PBE+U gives CrS2O6 (P21/c) a net spin moment of 0.22 Bohr magnetons per atom.

DFT-PBE predicts that BiInS2 (P-6m2) has an average DOS within approximately ±0.2 eV of the Fermi level of 0.220 states/eV per atom and an average v_F of 3.821 10⁵ m/s.

DFT-PBE predicts that ZrMg4SiO8 (C2/m) has an average volume per atom of 11.2 Å³ per atom.

WC predicts that sphalerite (zinc(II) sulfide) (+1% axial strain along [110] at fixed cross-section) has an E_strained − E_unstrained of 0.816 meV atom⁻¹ and a uniaxial stress (tension positive) of 1.310 GPa.

GFN1-xTB (tight binding) predicts that CuPt-type In0.5Ga0.5P (under biaxial strain of +1% in the (0001) plane) has an E_strained − E_unstrained of 2.054 meV atom⁻¹ and an average of the two in-plane principal stresses (tension taken as positive) of 1.328 GPa.

DFT-r2SCAN gives β-germanium monotelluride a computed direct band gap of 0.173 eV.

DFT-PBE predicts that B2 GaRu (Pm-3m) has an average volume per atom of 13.9 Å³ per atom. Measurements on it find a volume of 13.64 Å³/atom (diffraction).

DFT (LDA) gives ordered Cd0.5Hg0.5S0.5Se0.5 (P3m1) (under biaxial strain of -1% in the (0001) plane) a length of lattice vector a of 4.140 Å, a c lattice constant of 6.915 Å, a volumetric mass density of 6.862 g cm⁻³, a mean distance to the closest neighbouring atom of 2.530 Å, a minimum distance from Se to its nearest neighbors of 2.600 Å and a maximum first-shell Se–neighbour separation r_max of 2.610 Å.

EAM (force field) predicts that C14 Laves phase Fe2Ti ((11-20)-plane biaxial strain: +2%, cell clamped out of plane) has an E_strained − E_unstrained of 13.72 meV atom⁻¹ and an average of the two in-plane principal stresses (tension taken as positive) of 7.943 GPa.

DFT-PBEsol gives ordered Ba0.25Sr0.75 (Fm-3m) a length of lattice vector a of 9.481 Å, a volumetric mass density of 3.119 g cm⁻³ and a mean distance to the closest neighbouring atom of 4.105 Å.

MACE-MPA-0 (machine-learned potential) gives Pb2BiVO6 (P4/mmm) (remark: not the ground state) an average volume per atom of 14.8 Å³ per atom. Experiment gives Pb2BiVO6 (Pc) a volume of 16.36 Å³/atom (diffraction).

DFT (LDA) predicts that Pt2Pd (P-3m1) has an average DOS within approximately ±0.2 eV of the Fermi level of 1.915 states/eV per atom and an average v_F of 3.358 10⁵ m/s.

DFT-PBEsol gives MnAsO3 (R3m) a net spin moment of 0.80 Bohr magnetons per atom.

MACE-MPA-0 (machine-learned potential) gives SnInAg (I4mm) an average volume per atom of 24.0 Å³ per atom.

PBE+D3(BJ) predicts that ordered CuBr0.5I0.5 (P3m1) (fixed Cu2ClI cell) has a computed band-gap energy of 0.80 eV.

DFT (LDA) gives ordered In0.5Ga0.5N (P3m1) (+1.2% shear, axes [0001] and [1-100]) a conduction-band effective mass of 0.07 m0.